{"formula": "monoclinic La4GaTe3", "sg": "P2/c, monoclinic", "xc": "r²SCAN", "magnetic moment [μB/atom]": 0.00}
{"formula": "Ti2FeSi2", "sg": "C2/m", "xc": "r2SCAN+rVV10, for the best-conducting or the mean polarisation", "remark": "above a zero of ε1 at 0.33 eV that is too damped to count", "lowest plasmon resonance energy (max-conductivity or avg. polarization) [eV]": 19.36}
{"formula": "monoclinic Zn2(BO3)(OH)", "sg": "P21, monoclinic", "xc": "r²SCAN", "bulk modulus B [GPa]": 29}
{"formula": "(010)-oriented orthorhombic Lu4Ni2C5 surface", "sg": "Pmm2, orthorhombic", "case": "non-spin-polarized", "xc": "r²SCAN", "specific surface energy [J m-2]": 1.81}
{"formula": "monoclinic Hf4BN2", "sg": "C2/m, monoclinic", "xc": "r2SCAN, from the optical spectrum", "ħω_p (Drude) [eV]": 3.44}
{"formula": "rhombohedral Ag3Al", "sg": "R3, rhombohedral", "xc": "r²SCAN", "magnetic moment [μB/atom]": 0.00}
{"formula": "palmierite-type Ba3Nb2O8", "sg": "R-3m, rhombohedral", "xc": "DD-RSH-CAM with spin-orbit coupling", "theoretical E_gap [eV]": 7.67}
{"formula": "Ti3TeS5", "sg": "P3m1", "xc": "r2SCAN+rVV10", "shear elastic modulus [GPa]": 26, "E [GPa]": 65}
{"formula": "monoclinic Zr2Fe3Ni4", "sg": "C2/m, monoclinic", "xc": "r2SCAN+rVV10", "remark": "the magnetic order is undecided", "magnetic moment [μB/atom]": 0.86}
{"formula": "trigonal BaMnTeO6", "sg": "P312, trigonal", "case": "temperature: 300, mass of: Ba, mass: 40.0", "xc": "Boltzmann equation in the hybrid HSE06, with Ba's mass set to 40", "mean relative phonon linewidth at room temperature (BTE, HSE06, one element's mass changed) [%]": 0.95, "relative coherence contribution to the lattice thermal conductivity at room temperature (BTE, HSE06, mass of one element modified) [%]": 1.63, "4ph share of the total scattering rate of heat-carrying phonons at room temperature (HSE06 phonon BTE, mass substitution on one element) [%]": 3.8, "MFP above which phonons carry half of the heat at room temperature (HSE06 Boltzmann transport, mass of one element altered) [nm]": 35.4}
{"formula": "ZrNb3C4", "sg": "R-3m", "xc": "r²SCAN", "electrical resistivity of a square nanowire 8 nm wide at room temperature (r2SCAN, with any SOC correction) [uOhm cm]": 49.1, "electron Drude lifetime τ_D at room temperature from r2SCAN, with spin–orbit correction if any [fs]": 4.5, "phonon contribution to the resistivity at 77 K from Ziman's formula with the r2SCAN functional and any spin-orbit coupling (SOC) correction [uOhm cm]": 4.16, "r2SCAN plasma energy including any spin-orbit correction [eV]": 5.60, "temperature coefficient of resistivity (TCR) due to electron-phonon scattering at room temperature [% per K]": 0.414, "resistivity along the most resistive direction divided by that along the least resistive (r²SCAN, any spin-orbit correction included)": 1.02}
{"formula": "(10-10)-oriented hexagonal strontium hydroxychloride surface", "sg": "P63mc, hexagonal", "xc": "r2SCAN+rVV10", "specific surface energy [J m-2]": 0.51}
{"formula": "SrAl4O7", "sg": "C2/c", "xc": "r2SCAN, of the electrons alone, at long wavelengths", "birefringence δ": 0.034, "RI": 1.630, "observed": "refractive index = 1.614 (at 589 nm, least principal value)"}
{"formula": "tetragonal NaCd2InTe4", "sg": "I-42m, tetragonal", "xc": "DD-r2SCANH with spin-orbit coupling", "theoretical E_gap [eV]": 1.88}
{"formula": "(10-11)-oriented hexagonal Ta3GeC2 surface", "sg": "P63/mmc, hexagonal", "xc": "r²SCAN", "specific surface energy [J m-2]": 1.91}
{"formula": "Cu2In2TeS3", "sg": "C2", "xc": "r2SCAN+rVV10", "r2SCAN-BTE κ_l ∥ a at room temperature [W/mK]": 6.58, "κ_ph(300 K) parallel to b from the Peierls–Boltzmann equation at the r²SCAN level [W/mK]": 6.18, "c-axis κ_lat at room temperature from first-principles Boltzmann transport (r²SCAN) [W/mK]": 6.77, "Λ at κ_cum/κ_L = 0.5 (r2SCAN phonon BTE, 300 K) [nm]": 138.2, "r2SCAN-BTE orientationally averaged lattice thermal conductivity at room temperature in the isotopically pure limit [W/mK]": 6.47, "τ_4ph⁻¹/τ_tot⁻¹ for heat-carrying modes (r2SCAN-BTE, T = 300 K) [%]": 16.7}
{"formula": "Sn2SeS", "sg": "P21/m", "xc": "r2SCAN+rVV10", "heat of formation [eV/atom]": -0.50}
{"formula": "huntite-type neodymium gallium borate", "xc": "HSE06", "heat of formation [eV/atom]": -2.47}
{"formula": "Ba3Mn2O8", "sg": "R-3m", "xc": "r2SCAN+U", "site magnetic moment (max.) [μB]": 1.53, "saturation magnetisation μ_0M_s [T]": 0.00, "lowest energy among non-FM spin configurations, referenced to FM [meV per magnetic atom]": -2}
{"formula": "beta-tin selenide", "sg": "Cmcm, orthorhombic", "xc": "HSE06, on the structure from r2SCAN+rVV10", "optical dielectric constant ε_∞ calculated with HSE06": 20.32, "observed": "SnSe (Pnma): electronic permittivity = 16 (single crystal, along c, 295 K, far-infrared reflectance)"}
{"formula": "B4 magnesium selenide", "case": "temperature: 300, mass of: Se, mass: 127.6", "xc": "Boltzmann equation in r2SCAN+rVV10, with Se's mass set to 127.6", "relative coherence contribution to the lattice thermal conductivity at room temperature (BTE, r2SCAN, one element's mass changed) [%]": 0.00, "4-phonon to total scattering rate ratio τ_4ph⁻¹/τ_tot⁻¹ for heat-carrying modes with one element's mass rescaled (phonon BTE, r2SCAN, 300 K) [%]": 18.0, "phonon mean free path at 50% cumulative lattice thermal conductivity at room temperature (BTE, r2SCAN, one element's mass changed) [nm]": 81.1, "κ_L along a at room temperature (BTE, r2SCAN, one element's mass modified) [W/mK]": 19.02, "r2SCAN lattice thermal conductivity κ_lat in the b direction at room temperature from the Boltzmann transport equation with one element's mass altered [W/mK]": 19.02, "κ_L along c at room temperature (r2SCAN BTE, mass of one atomic species changed) [W/mK]": 24.21}
{"formula": "(100)-oriented tetragonal PrZnGa3 surface", "sg": "I-4m2, tetragonal", "xc": "r²SCAN", "specific surface energy [J m-2]": 0.93}
{"formula": "tetragonal aluminum arsenate", "sg": "I-4, tetragonal", "xc": "r²SCAN", "bulk modulus B [GPa]": 23, "observed": "AlAsO4 (low-quartz type, P3121): bulk modulus = 36 GPa (single crystal, single-crystal X-ray diffraction in diamond-anvil cell)"}
{"formula": "triclinic BaSb8", "sg": "P-1, triclinic", "xc": "r²SCAN", "theoretical density [g/cm3]": 5.62, "energy relative to competing phases [meV per atom]": 54, "cohesive energy (E_coh) [eV/atom]": 2.74}
{"formula": "monoclinic Ag2HgGeS4", "sg": "Pc, monoclinic", "xc": "r2SCAN+rVV10", "bulk modulus B [GPa]": 59}
{"formula": "Y3ScO6", "sg": "R3", "case": "temperature: 600, bands: hse06, carriers: holes, doping: 19", "xc": "strained cells' stresses (r2SCAN+rVV10)", "AMSET input longitudinal modulus [GPa]": 251}
{"formula": "hexagonal CaCuBi", "sg": "P63/mmc, hexagonal", "xc": "r²SCAN", "magnetic moment [μB/atom]": 0.00}
{"formula": "NdAl2Ge2", "sg": "P-3m1", "xc": "r²SCAN", "electrical resistivity of a square nanowire 8 nm wide at room temperature (r2SCAN, with any SOC correction) [uOhm cm]": 25.3, "Drude relaxation time at room temperature [fs]": 11.5, "phonon contribution to the resistivity at 77 K from Ziman's formula with the r2SCAN functional and any spin-orbit coupling (SOC) correction [uOhm cm]": 3.35, "unscreened plasma frequency ω_p from the r²SCAN functional [eV]": 4.59, "phonon-limited TCR at room temperature (r2SCAN, including any SOC correction) [% per K]": 0.363, "resistivity along the most resistive direction divided by that along the least resistive (r²SCAN, any spin-orbit correction included)": 6.90}
{"formula": "La2N2S", "sg": "C2/c", "xc": "r²SCAN", "shear elastic modulus [GPa]": 55, "E [GPa]": 137}
{"formula": "triclinic CaCoP2O7", "sg": "P-1, triclinic", "xc": "r2SCAN+U", "theoretical E_gap [eV]": 3.82}
{"formula": "tetragonal Sr4CaGe3", "sg": "I4/mcm, tetragonal", "xc": "r2SCAN, from the Fermi surface", "direction-averaged plasma frequency [eV]": 0.46}
{"formula": "orthorhombic KCuS", "sg": "Pnma, orthorhombic", "xc": "HSE06", "mean atomic volume [Å³/atom]": 30.3}